formula  symmetry  case  functional  remark  result  experimental value
ScY6GaN8  P3m1  on the lattice of ScIn6GaN8  GGA-PBEsol  -  hole mass (harmonic mean over directions) 2.447 m_e; median energy of the optical transitions 5.824 eV  -
Tl4HClBr2  P2/m, no. 10  same cell size and shape as Cs4HClBr2  r²SCAN-L  -  computed smallest direct gap 2.216 eV  -
C6H12N2O8  P-1, no. 2  -  HSE06+D3  -  computed band gap 5.38 eV  -
CrNi5  P4/mmm, no. 123  -  MACE-MPA-0 (machine-learned potential)  -  bulk modulus 212 GPa  -
Ti2Sn  P6_3/mmc, no. 194  (10-10) biaxial strain, ε = -1.2%  GGA-PBEsol  -  volume 17.4 Å³ per atom  unstrained Ti2Sn (P63/mmc): volume 17.81 Å³/atom (diffraction)
MnRuBr6  C2/m  -2.4% biaxial strain in the (010) plane  rev-vdW-DF2  -  computed band gap 0.00 eV  -
ScBr2I  C2/m, no. 12  -  HSE06+D3  -  bulk modulus 11 GPa  -
Zr2WC2  P4/mbm, no. 127  -  PET-MAD-S 1.6 (machine-learned potential)  -  shear modulus (Hill average) 124.0 GPa; Young's modulus (Hill average) 309.5 GPa; elastic constant C11 406.9 GPa; elastic constant C12 137.0 GPa; elastic constant C13 95.27 GPa; elastic constant C33 382.8 GPa  -
In4Al3P2As5  R3m, no. 160  -  GGA-PBEsol  -  electron effective mass 0.05 electron masses  -
Mg2TiNbIr2Zn2  P-4m2, no. 115  -  r²SCAN  -  density of states within about 0.2 eV of the Fermi level 0.591 states/eV per atom; shear modulus (Hill average) 54.92 GPa; Young's modulus (Hill average) 147.5 GPa; elastic constant C11 249.2 GPa; elastic constant C12 81.88 GPa; elastic constant C13 136.4 GPa  -
PdPt6Sn4  P3m1  -  GAM  doubtful: it includes the strain energy of another functional's geometry  formation energy -0.45 eV per atom  -
CaScAl6  P4/mmm, no. 123  (001) biaxial strain, ε = +3%  OFR2  -  density of states within about 0.2 eV of the Fermi level 0.364 states/eV per atom  -